Calculated properties

When Ca4Nb2O9 in P2_1/c is calculated with r2SCAN, the average volume per atom is 12.8 Å³ per atom. When AgBi2ClS3 in P2_1/m is calculated with r²SCAN+rVV10, the average volume per atom is 23.1 Å³ per atom. Measurements on it find a volume of 23.39 Å³/atom (diffraction).